When IrRuY (Imma) (-2.4% biaxial strain in the (001) plane) is calculated with r2SCAN (remark: doubtful: the average over energy may be far from the value at the Fermi level itself, and can even change the other way), the DOS near E$_F$ (about ±0.2 eV) is 0.898 states/eV per atom. When CoNb (P2/m) is calculated with r2SCAN, the DOS near E$_F$ (about ±0.2 eV) is 1.093 states/eV per atom. We ran LDA on WTa$_2$ZrC$_4$ (C2/m) and found that its DOS near E$_F$ (about ±0.2 eV) is 0.375 states/eV per atom. When Co$_2$Ta (Fd$\bar{3}$m) (-4.5% uniaxial strain along [111], other dimensions held) is calculated with PBEsol, the DOS near E$_F$ (about ±0.2 eV) is 1.396 states/eV per atom, the spin polarization around the Fermi energy is -12.58 %, the max. atomic spin moment m$_s$ is 0.341 μ_B, the total energy per atom referenced to zero strain is 42.26 meV atom⁻¹ and the longitudinal stress in uniaxial tension (+) or compression (−) is -25.93 GPa. When Pt$_5$ScSb (P4/mmm) (+3.6% uniaxial strain along [100]) is calculated with HSE06, the DOS near E$_F$ (about ±0.2 eV) is 0.102 states/eV per atom, the total energy per atom referenced to zero strain is 11.50 meV atom⁻¹ and the longitudinal stress in uniaxial tension (+) or compression (−) is 6.170 GPa. We ran TM on Pt$_2$CoFe$_3$ (P2/m) (-2.4% biaxial strain in the (010) plane) and found that its DOS near E$_F$ (about ±0.2 eV) is 0.497 states/eV per atom, its spin polarization around the Fermi energy is -40.37 % and its max. atomic spin moment m$_s$ is 2.861 μ_B. When RhCo7 (Fm-3m) is calculated with WC, the DOS near E$_F$ (about ±0.2 eV) is 1.264 states/eV per atom, the spin polarization around the Fermi energy is -58.42 %, the max. atomic spin moment m$_s$ is 1.837 μ_B, the magnetocrystalline anisotropy energy (positive for an easy axis) is 0.000 meV atom⁻¹, the E$_{MCA}$/V (easy axis positive) is 0.000 MJ/m³ and the orbital contribution to the magnetic moment of the most magnetic element is 0.086 μ_B. We ran PBEsol on AuV (R$\bar{3}$m) (remark: doubtful) and found that its DOS near E$_F$ (about ±0.2 eV) is 1.196 states/eV per atom. We ran r²SCAN+rVV10 on Z-phase CrNbN (+1% uniaxial strain along [110], other dimensions held) and found that its DOS near E$_F$ (about ±0.2 eV) is 0.371 states/eV per atom. When tetragonal Nd2CuO4 (neodymium cuprate) (I4/mmm, #139) is calculated with PBEsol+SOC, the DOS near E$_F$ (about ±0.2 eV) is 1.405 states/eV per atom, the max. atomic spin moment m$_s$ is 2.669 μ_B and the maximum absolute local orbital moment is 2.167 μ_B. Measurements on it find an ordered moment of 1.3 μB (for Nd, roughly, at 0.4 K, by neutron scattering, on a single crystal). When SnV$_2$ (I4/mmm) (+1.5% biaxial strain in the (001) plane) is calculated with BLYP, the DOS near E$_F$ (about ±0.2 eV) is 0.679 states/eV per atom and the average Fermi velocity is 3.058 10⁵ m/s. When Sn3S4Te2 (P-3m1) is calculated with r²SCAN+rVV10, the DOS near E$_F$ (about ±0.2 eV) is 0.248 states/eV per atom. When α-Ta$_2$C (P$\bar{3}$m1) (-3% biaxial strain in the (10-10) plane) is calculated with PBEsol, the DOS near E$_F$ (about ±0.2 eV) is 0.255 states/eV per atom, the total energy per atom referenced to zero strain is 44.08 meV atom⁻¹ and the average in-plane normal stress (+ tensile, − compressive) is -17.62 GPa. When Pd$_3$Mg (Pmmn) is calculated with WC, the DOS near E$_F$ (about ±0.2 eV) is 0.706 states/eV per atom. We ran HSE12s on AuHg4 (I4/mmm) (on the lattice of AuAg4) and found that its DOS near E$_F$ (about ±0.2 eV) is 0.287 states/eV per atom. When Co$_3$Ag$_3$Mo$_2$ (Amm2) (-1.5% uniaxial strain along [010]) is calculated with PBEsol, the DOS near E$_F$ (about ±0.2 eV) is 1.074 states/eV per atom, the max. atomic spin moment m$_s$ is 0.266 μ_B, the total energy per atom referenced to zero strain is 1.773 meV atom⁻¹, the longitudinal stress in uniaxial tension (+) or compression (−) is -2.948 GPa and the spin polarization around the Fermi energy is -0.60 %. When CuPtNi$_3$ (R3m) (at 2.5 GPa) is calculated with PBEsol, the DOS near E$_F$ (about ±0.2 eV) is 1.366 states/eV per atom, the spin polarization around the Fermi energy is -70.64 % and the max. atomic spin moment m$_s$ is 0.707 μ_B. We ran EV93 on Ni$_5$PtFeMn (P4/mmm) and found that its DOS near E$_F$ (about ±0.2 eV) is 0.653 states/eV per atom, its spin polarization around the Fermi energy is -45.29 % and its max. atomic spin moment m$_s$ is 3.399 μ_B. When ZnPbTe$_2$ (R$\bar{3}$m) (at 1.5 GPa) is calculated with optB88-vdW, the DOS near E$_F$ (about ±0.2 eV) is 0.208 states/eV per atom and the average Fermi velocity is 5.664 10⁵ m/s. We ran PBEsol on La2AlTe (R-3m) and found that its DOS near E$_F$ (about ±0.2 eV) is 0.639 states/eV per atom, its average Fermi velocity is 3.568 10⁵ m/s, its G$_H$ is 21.84 GPa, its isotropic Young's modulus in the Voigt–Reuss–Hill (VRH) scheme is 57.38 GPa, its C11 is 77.74 GPa and its C12 is 24.32 GPa. When NiCo (Pmma) (at 5 GPa) is calculated with LDA, the DOS near E$_F$ (about ±0.2 eV) is 1.044 states/eV per atom, the average Fermi velocity is 2.608 10⁵ m/s, the spin polarization around the Fermi energy is -71.34 %, the max. atomic spin moment m$_s$ is 1.635 μ_B and the orbital contribution to the magnetic moment of the most magnetic element is 0.070 μ_B. In the lab, NiCo (Fm-3m) at ambient pressure shows an ordered moment of 1.8 μB (for Co, neutron diffraction). We ran r²SCAN+rVV10 on NbSnSe4 (C2/m) (on the lattice of NbSnS4) and found that its DOS near E$_F$ (about ±0.2 eV) is 0.341 states/eV per atom. We ran r2SCAN on LaCuPb (P63mc) (+1.5% biaxial strain in the (10-10) plane, other dimensions held) and found that its DOS near E$_F$ (about ±0.2 eV) is 0.208 states/eV per atom, its total energy per atom referenced to zero strain is 5.022 meV atom⁻¹ and its average in-plane normal stress (+ tensile, − compressive) is 2.029 GPa. When TiS (P$\bar{6}$m2) (+1.6% biaxial strain in the (11-20) plane) is calculated with r2SCAN, the DOS near E$_F$ (about ±0.2 eV) is 0.157 states/eV per atom, the average Fermi velocity is 2.353 10⁵ m/s, the total energy per atom referenced to zero strain is 7.058 meV atom⁻¹ and the average in-plane normal stress (+ tensile, − compressive) is 4.996 GPa.